{"compound": "paraelectric LN", "space_group": "R3̄c", "method": "DFT (PBEsol)", "remark": "doubtful", "conduction-band effective mass [m_0]": 0.57}
{"compound": "BaAlSiH", "space_group": "P3m1", "method": "DFT (PBEsol)", "remark": "without LO-TO splitting", "top zone-centre optical mode [cm⁻¹]": 1231}
{"compound": "TaWS₂Se₂", "space_group": "P3m1", "system": "+3% equibiaxial strain in (0001)", "method": "DFT (PBE)", "mean density of states in a window of roughly ±0.2 eV centred on EF [states/eV per atom]": 0.434}
{"compound": "Sn2Ge3Si7", "space_group": "Cm", "system": "+3% uniaxial strain along [001]", "method": "r2SCAN meta-GGA", "a-axis length [Å]": 20.90, "unit cell dimension b [Å]": 3.932, "lattice parameter c [Å]": 6.793, "D_calc [g cm⁻³]": 3.879, "average nearest-neighbor distance [Å]": 2.435, "minimum distance from Si to its nearest neighbors [Å]": 2.381}
{"compound": "NbWTi₂O₈", "space_group": "Immm", "method": "DFT (PBEsol)", "mean density of states in a window of roughly ±0.4 eV centred on EF [states/eV per atom]": 0.491}
{"compound": "K₂CuF₄ (potassium tetrafluorocuprate(II))", "space_group": "Fmmm", "method": "DFT (PBEsol)", "remark": "not the ground state; doubtful", "mean density of states in a window of roughly ±0.4 eV centred on EF [states/eV per atom]": 0.316}
{"compound": "In2GaAlN4", "space_group": "Cm", "system": "+2% biaxial strain in the (001) plane, other dimensions held", "method": "SevenNet-l3i5 (machine-learned potential)", "E_strain [meV atom⁻¹]": 11.04, "⟨σ∥⟩ (tension positive) [GPa]": 6.318}
{"compound": "AlTaO₄ (aluminium tantalate)", "space_group": "Cmmm", "method": "PET-OMAD-S (machine-learned potential)", "remark": "without LO-TO splitting", "top zone-centre optical mode [cm⁻¹]": 831}
{"compound": "ScCu₂GaO₄", "space_group": "P3̄m1", "method": "DFT (PBEsol)", "a-axis length [Å]": 3.086, "lattice parameter c [Å]": 11.38, "D_calc [g cm⁻³]": 5.413, "average nearest-neighbor distance [Å]": 1.881}
{"compound": "beta-gallia", "system": "+1% equibiaxial strain in (100)", "experiment": "unstrained Ga2O3 (C2/m): volume = 10.44 Å³/atom (273 K, diffraction)", "method": "DFT (PBEsol)", "volume [A^3/atom]": 10.7}
{"compound": "orthorhombic nickel germanide", "space_group": "Pnma", "system": "+0.75% equibiaxial strain in (001)", "experiment": "unstrained NiGe (Pnma): volume = 13.40 Å³/atom (diffraction)", "method": "DFT (PBE)", "volume [A^3/atom]": 13.8}
{"compound": "ScCl (scandium monochloride)", "space_group": "R3̄m", "method": "PBE+D3(BJ)", "volume [A^3/atom]": 22.8}
{"compound": "orthorhombic antimony(III) sulfide", "system": "constrained to the Sb₂Se₃ lattice", "experiment": "unstrained Sb2S3 (Pnma): band gap = 1.7 eV (0 K)", "method": "PBE+D3(BJ)", "calculated band gap [eV]": 1.20}
{"compound": "Ga₃AlN₄", "space_group": "Cm", "method": "DFT (PBEsol)", "conduction-band effective mass [m_0]": 0.21}
{"compound": "AuBr", "system": "sheet, +1.5% uniaxial strain in its plane, at right angles to a shortest lattice vector", "method": "DFT (PBEsol)", "calculated band gap [eV]": 1.90}
{"compound": "Hf₂Ta₃N₅", "space_group": "R3̄m", "method": "optB88-vdW", "calculated band gap [eV]": 0.00}